compound, space group, system, functional, remark, result, experimental value
orthorhombic HfVSi2, "Pmmm, No. 47", -, PET-MAD-S 1.6 (machine-learned potential), -, min. optical phonon freq. at Γ (imag. as negative) -140.3 1/cm, -
tetragonal CaPbSn2O6, "P4/mmm, No. 123", -, r²SCAN, -, cell volume per atom 13.3 Å³ per atom, -
rhombohedral TiFe3O6, "R3, No. 146", -, PBEsol, -, electronic density of states near the Fermi level (within about 0.2 eV) 0.560 states/eV per atom; spin polarization P close to the Fermi level -88.62 %; max. atomic spin moment m_s 3.682 μB, -
InGe2SbS5, -, "sheet, +2.4% biaxial strain in its plane", GLLB-SC, -, computed E_gap 1.39 eV, -
trigonal Ga5AlN6, "P31m, No. 157", "+1.5% biaxial strain in (0001), no Poisson relaxation", PBEsol, -, computed E_gap 1.84 eV, -
PbSiAs2, R3m, -, revPBE+D3(BJ), -, formation enthalpy 0.21 eV per atom, -
monoclinic YSc4AlN6, "C2, No. 5", -, PBE, -, hole conductivity effective mass (directional harmonic mean) 0.388 mₑ; Voigt–Reuss–Hill shear modulus 135.2 GPa; E_Hill 328.3 GPa, -
monoclinic MgZn3O4, "Cc, No. 9", "-3% biaxial strain in (001), no Poisson relaxation", LDA, -, "computed direct gap E_g,dir 1.413 eV", "MgZn3O4 (alloy, P63mc): band gap 3.83 eV (film, optical absorption)"
rhombohedral TiWN2, "R-3m, No. 166", -, PBE, -, cell volume per atom 9.9 Å³ per atom, -
PdNi, Imma, -, LDA, doubtful: it includes the strain energy of another functional's geometry, energy difference ΔE with respect to the R-3m ordered configuration -10.73 meV atom⁻¹, -
cubic Mg4HfSiO8, "F-43m, No. 216", -, r²SCAN, -, computed E_gap 5.18 eV, -
HfZrBi2Br2, -, "2D form, isotropic in-plane strain of +1%", PBE, -, avg. NN distance r_NN 2.852 Å; geometric thickness (center to center of the outermost atoms) 4.249 Å; shortest Br–neighbor distance in the first coordination shell 2.763 Å; longest Br–X distance (X = first-shell neighbor) 2.766 Å, -
tetragonal La2AgGa, "P4/mmm, No. 123", under an applied pressure of 6 GPa, PBE, -, cell volume per atom 24.9 Å³ per atom, -
fluorite-type LaH2, Fm-3m, -, AM05, -, computed E_gap 0.00 eV, "band gap 0 eV (metallic, no gap)"
CuAlPBr, -, "2D form, isotropic in-plane strain of -0.5%", PBE, -, ΔE vs. the undeformed cell 0.423 meV atom⁻¹; average in-plane stress (tensile positive) -0.329 N/m, -
monoclinic FeNi3B4, "Cm, No. 8", -, PBE, -, magnetic moment per atom 0.06 Bohr magnetons per atom, -